Compound & Symmetry & Case & Functional & Remark & Result & lab value \\
\hline
Cu4InMn & F-43m, No. 216 & +1% strain applied along the [110] axis & r2SCAN+rVV10 & - & density of states within about 0.2 eV of the Fermi energy 0.319 states/eV per atom; near-E_F spin polarization 27.57 %; maximum local spin moment 4.282 μ_B; strain-induced change in total energy 0.565 meV/atom; σ_uniaxial (tensile > 0) 1.384 GPa & unstrained Cu4InMn (P63mc): ordered moment 4.5 μB (for Mn, at 22 K, by neutron diffraction) \\
rhombohedral lithium niobate & R3c, No. 161 & +1% biaxial strain parallel to (11-20) & r²SCAN & - & strain-induced change in total energy 1.620 meV/atom; direction-averaged in-plane stress σ_ip (positive for tension) 2.421 GPa & - \\
AlTaO4 & P2/c & - & HSE06+BSE & - & binding energy of the first direct exciton 0.952 eV; lowest bright exciton energy 4.700 eV; refractive index at λ = 589 nm from the Bethe–Salpeter equation 2.127 & - \\
AlBr3Cs2F3Na & Fmm2, No. 42 & - & r²SCAN & doubtful: the cell and its end members may not have kept one structure & ΔH_mix relative to Cs2NaAlF6 (Fm-3m) and Cs2NaAlBr6 (Fm-3m) 37.72 meV/atom & - \\
As5In6Sb & P-4m2, No. 115 & - & PET-OMat-S (machine-learned potential) & - & C44 31.60 GPa; isotropic Poisson ratio (VRH) 0.282; Vickers hardness (empirical model) 3.562 GPa; speed of sound (longitudinal, polycrystalline) 3.815 km/s; polycrystalline transverse sound velocity 2.103 km/s; Debye temperature from elastic constants 222.7 K & - \\
HfMgO6Sc2 & R3, No. 146 & - & r²SCAN & doubtful & electron band mass 2.32 mₑ & - \\
MgZn2Cl6 & C2/m & - & r2SCAN+D3(BJ) & without LO-TO splitting & highest phonon wavenumber at q = 0 (without LO–TO splitting) 339 cm⁻¹ & - \\
RbCaSbI6 & P312 & -0.75% biaxial strain in the (0001) plane & r2SCAN+D4 & - & strain-induced change in total energy 0.383 meV/atom; direction-averaged in-plane stress σ_ip (positive for tension) -0.160 GPa & - \\